First-principles data

| Compound | Space group | System | Method | Remark | Result | measured |
|---|---|---|---|---|---|---|
| trigonal CdHg2Te3(11-20) | P3m1, No. 156 | 4.6 Å thick film | LDA | doubtful: it includes the strain energy of another functional's geometry | γ_surf 0.30 J/m^2 | - |
| orthorhombic TiVS2(010) | Pmc21, No. 26 | 5.8 Å thick film | LDA | doubtful: it includes the strain energy of another functional's geometry | γ_surf 2.18 J/m^2 | - |
| BiSbI6 | R3 | sheet, 3 layers | r²SCAN+D3(BJ) | - | E_vac − E_CBM 3.89 eV | - |
| rhombohedral Sb | R-3m | under -2% of biaxial strain in the (0001) plane | PBE | - | electronic density of states near the Fermi level (within about 0.4 eV) 0.275 states/eV per atom | - |
| cubic Ga4SbAs3 | P-43m, No. 215 | - | SCAN | - | average volume per atom 24.2 Å³/atom | - |
| AlGaPAs | I212121 | - | r²SCAN+D3(BJ) | doubtful: it includes the strain energy of another functional's geometry | energy relative to the composition-weighted average of Al2PAs and Ga2PAs in their P-4m2 forms 3.103 meV atom⁻¹ | - |
| orthorhombic Ag2GeS3(100) | Cmc21, No. 36 | 17.5 Å thick film | HSE06@PBE | - | computed smallest direct gap 1.924 eV | bulk Ag2GeS3 (Cmc21): smallest direct gap 2.13 eV (powder, UV-vis diffuse reflectance) |
| monoclinic SnGe2Si21 | Cm, No. 8 | - | PBEsol | doubtful: the gap is so narrow that the bands may be inverted | mh* (harmonic average over directions) 0.241 m_e | - |
| InGaAlAs3 | P3m1 | (11-20) surface, 4.1 Å film | PBE+D3(BJ) | doubtful: it includes the strain energy of another functional's geometry | γ_surf 0.64 J/m^2 | - |
| orthorhombic SnSiO4(010) | Cmmm, No. 65 | 6.4 Å thick film | PBE | - | E_vac − E_CBM 5.85 eV | - |
| monoclinic CoNiSi4(001) | C2/m, No. 12 | 12.9 Å thick film | LDA | - | workfunction 5.15 eV | - |
| hexagonal BN | P-6m2, No. 187 | nanosheet, 1L | rev-vdW-DF2 | - | cleaving energy 0.36 J/m^2 | - |
| orthorhombic GaBO2S(010) | Ima2, No. 46 | 9.0 Å thick film | PBE | - | E_vac − E_CBM 5.15 eV | - |
| orthorhombic CdMg3SeTe2S | Pmm2, No. 25 | - | PBEsol | - | heat of formation -0.90 eV atom⁻¹ | - |
| WSi2 | - | slab model of the (101) surface, ≈9-Å-thick layer | PBEsol | - | workfunction 5.05 eV | - |
| rhombohedral Na3CuO2 | R-3c, No. 167 | substitutional Pt on the Cu site, 1 in every 4 substituted | PBE | - | energy of substitution 0.89 eV | - |